Q: What does LDA give for Cl (chlorine) (No. 87)?
A: The calculated bandgap is 1.8 eV.

Q: What does PBEsol give for La2SnSe (P4/mmm)?
A: The calculated bandgap is 0.0 eV.

Task: estimate the r²SCAN-L result for Ga2AlPSb2 (P3m1) (+0.75% uniaxial strain along [1-100]).
Answer: calculated bandgap 0.0 eV

Task: estimate the PBEsol result for SrZnC2O6 (No. 148) (biaxially strained by +1.5% in the (10-10) plane).
Answer: calculated bandgap 3.9 eV

Q: What does PBEsol give for SrMg2Rh (No. 160)?
A: The calculated bandgap is 0.0 eV.

Q: What does vdW-DF2 give for BSi2Bi (No. 122)?
A: The calculated bandgap is 0.0 eV.

Task: estimate the mBJ result for NaRbO2 (No. 44).
Answer: calculated bandgap 5.7 eV

Q: What does HSE06 give for CdAlB4 (Immm)?
A: The calculated bandgap is 0.0 eV.

Q: What does HISS+SOC give for Cu4SnSb (P4/mmm)?
A: The calculated bandgap is 0.0 eV.

Q: What does r2SCAN give for RuW3CN3 (No. 38)?
A: The calculated bandgap is 0.0 eV.

Task: estimate the HSE06 result for CsIrS2 (No. 164).
Answer: calculated bandgap 2.2 eV

Task: estimate the HSE06 result for CdGa3 (No. 123).
Answer: calculated bandgap 0.0 eV

Q: What does r2SCAN give for Sc2GaN3 (No. 156) (same cell size and shape as In2GaN3)?
A: The calculated bandgap is 2.5 eV.

Q: What does r2SCAN give for LiNaAg2Se2 (P-3m1)?
A: The calculated bandgap is 0.6 eV.

Q: What does HSEsol give for PtS2 (platinum disulfide) (No. 186)?
A: The calculated bandgap is 1.5 eV.
In experiments on PtS2 (P-3m1), the band gap is 0.95 eV (layer-type structure).

Q: What does HSE06 give for VNb2CN2 (No. 139) (same cell size and shape as TiNb2CN2)?
A: The calculated bandgap is 0.0 eV.

Q: What does HSE06 give for InSn2Sb (No. 160)?
A: The calculated bandgap is 0.0 eV.

Q: What does HSE06 give for fluorite calcium fluoride (biaxially strained by +1% in the (110) plane)?
A: The calculated bandgap is 9.3 eV.
When unstrained CaF2 (Fm-3m) is measured, the band gap is 12.0 eV (approximate value).

Q: What does r²SCAN+D3(BJ) give for AgAlS2 (silver aluminum sulfide) (No. 156)?
A: The calculated bandgap is 2.3 eV.
In the lab, AgAlS2 (I-42d) shows a band gap of 3.13 eV (single crystal, room-temperature gap).

Q: What does r2SCAN give for MoPt5 (No. 65)?
A: The calculated bandgap is 0.0 eV.

Q: What does HSE06 give for MoWO6 (No. 2)?
A: The calculated bandgap is 3.0 eV.

Q: What does HSE06 give for Hf3Zn2In (No. 123) (+1% [001] uniaxial strain, lateral dimensions fixed)?
A: The calculated bandgap is 0.0 eV.

Q: What does HSE12 give for ThOsH6 (No. 166) (biaxially strained by +2% in the (10-10) plane)?
A: The calculated bandgap is 3.5 eV.

Q: What does rev-vdW-DF2 give for AgCu5 (P4/mmm) (at 20 GPa)?
A: The calculated bandgap is 0.0 eV.